Compound  Symmetry  Case  Theory  Remark  Result  experimental value
AgV$_{4}$GaC$_{2}$  P-6m2, no. 187  -  DFT-PBEsol  -  bulk modulus 184 GPa  -
Hf$_{2}$Zr$_{2}$O  P-3m1, no. 164  -  DFT-PBEsol  without LO-TO splitting  highest zone-center phonon 435 cm⁻¹  -
W  P6/mmm, no. 191  -  DFT (LDA)  -  volume 15.8 Å³ per atom  W (Im-3m): volume 15.85 Å³/atom (298 K, diffraction)
Ag$_{2}$HgSiS$_{2}$Se$_{2}$  Fmm2, no. 42  -  DFT-PBEsol  -  lowest optical phonon at the zone centre (negative if imaginary) 14.13 cm⁻¹  -
chalcopyrite ZnSiAs$_{2}$  I-42d, no. 122  P = 2 GPa  B3PW91  -  theoretical smallest direct gap 2.188 eV  ZnSiAs2 (chalcopyrite, I-42d) at ambient pressure: smallest direct gap 2.13 eV (298 K)
TaNb$_{3}$B$_{3}$C  Cm, no. 8  -  DFT-r2SCAN  -  mean distance from B to its 2 nearest neighbours 1.862 Å; mean distance from C to its 2 nearest neighbours 1.854 Å  -
Ba2CaSnSeS3  Pm  -  DFT-r2SCAN  -  highest zone-centre vibration of the computed cell 224.3 cm⁻¹  -
Cu$_{2}$HgSnS$_{2}$TeSe  Cm, no. 8  -  r²SCAN+SOC  -  density of states within about 0.4 eV of the Fermi level 0.117 states/eV per atom  -